{"formula": "ZrSe2", "sg": "P-3m1", "xc": "PET-OMAD-S+D3(BJ) (machine-learned potential)", "cell volume per atom [Å^3/atom]": 22.6}
{"formula": "HfWO5", "sg": "Pm", "case": "+1.2% [001] uniaxial strain", "xc": "r2SCAN", "E_strain [meV per atom]": 0.556, "uniaxial stress (tension positive) [GPa]": 1.050}
{"formula": "cubic silver oxide", "sg": "Pn-3m", "measured": "volume 17.50 Å³/atom (diffraction)", "xc": "PBEsol", "cell volume per atom [Å^3/atom]": 17.3}
{"formula": "Ta2NbMoC4", "sg": "Cm", "case": "(001)-plane biaxial strain: +0.8%", "xc": "optB88-vdW", "D(E) averaged from about 0.2 eV below to about 0.2 eV above EF [states/eV per atom]": 0.310}